Computed values

| formula | symmetry | system | theory | remark | result | experiment |
|---|---|---|---|---|---|---|
| Ca2BiTaO6 | R-3 | v_O[0] defect, supercell size: 30 atoms | GAM | doubtful: the cells may differ in a second way, such as a distortion that only some of them made, so their differences needn't come from the stated change | theoretical largest energy gap near the Fermi level 1.529 eV; theoretical E_LUMO − E_HOMO 1.154 eV | - |
| RbNaCuAs | P21/m | Cu_As[0] defect, supercell size: 32 atoms | DD-r2SCANH | - | theoretical largest energy gap near the Fermi level 1.039 eV; theoretical E_LUMO − E_HOMO 1.039 eV | - |
| RaSrBr4 | R-3m | Y_Sr defect, 1 out of 4 | HSE06 | doubtful: the run may have ended in a false, metastable or unconverged electronic or spin state | theoretical largest energy gap near the Fermi level 4.465 eV; theoretical E_LUMO − E_HOMO 0.504 eV | - |
| stannite Cu2ZnGeSe4 | I-42m | Na substituting for Ge, 1 in 4 | HSE06 | - | theoretical largest energy gap near the Fermi level 0.514 eV | undoped Cu2ZnGeSe4 (phase not stated): band gap 1.6 eV (direct) |
| BeHgGeSe4 | I-4 | Ge_Be[0] defect, supercell size: 35 atoms | HSE06 | doubtful | theoretical largest energy gap near the Fermi level 0.884 eV | - |
| K3CaHP2O8 | C2/m | As_P defect, 1 out of 8 | HSE06 | - | theoretical largest energy gap near the Fermi level 6.630 eV; theoretical E_LUMO − E_HOMO 6.630 eV | - |
| MgZnGa4O8 | C2/m | - | HSE06 | - | theoretical largest energy gap near the Fermi level 3.664 eV; theoretical E_LUMO − E_HOMO 3.664 eV | MgZnGa4O8 (alloy, Fd-3m): band gap 4.75 eV (optical absorption) |
| wolframite-type ScTaO4 | P2/c | - | HISS | - | theoretical largest energy gap near the Fermi level 6.737 eV; theoretical E_LUMO − E_HOMO 6.737 eV | - |
| K6CdTe4 | P63mc | - | HSE06 | - | theoretical largest energy gap near the Fermi level 2.403 eV; theoretical E_LUMO − E_HOMO 2.403 eV | band gap 2.51 eV (powder, optical) |
| PtN2 | Pa-3 | Ni_N defect, 1 out of 16 | DD-r2SCANH | doubtful | theoretical largest energy gap near the Fermi level 0.436 eV; theoretical E_LUMO − E_HOMO 0.436 eV | - |
| 3R-CuInO2 | - | - | PBEsol | - | theoretical largest energy gap near the Fermi level 0.406 eV; theoretical E_LUMO − E_HOMO 0.406 eV | - |
| Mo3S5Se | P3m1 | Se_S[0] defect (site 1 of 5), supercell size: 36 atoms | HSE06 | - | theoretical largest energy gap near the Fermi level 1.207 eV; theoretical E_LUMO − E_HOMO 1.207 eV | - |
| ordered Mg0.4Zn0.6S | I-4m2 | - | HSE06 | - | theoretical largest energy gap near the Fermi level 3.653 eV; theoretical E_LUMO − E_HOMO 3.653 eV | - |
| CaV2O6 | C2/c | - | HSE06 | - | theoretical largest energy gap near the Fermi level 4.827 eV; theoretical E_LUMO − E_HOMO 4.827 eV | - |
| MgC2 | P42/mnm | Sn_Mg defect, 1 out of 8 | LDA | - | theoretical largest energy gap near the Fermi level 1.280 eV; theoretical E_LUMO − E_HOMO 0.635 eV | - |
| CaV2O5 | P21/m | - | GW (G0W0@HSE06) | doubtful | theoretical largest energy gap near the Fermi level 3.995 eV | - |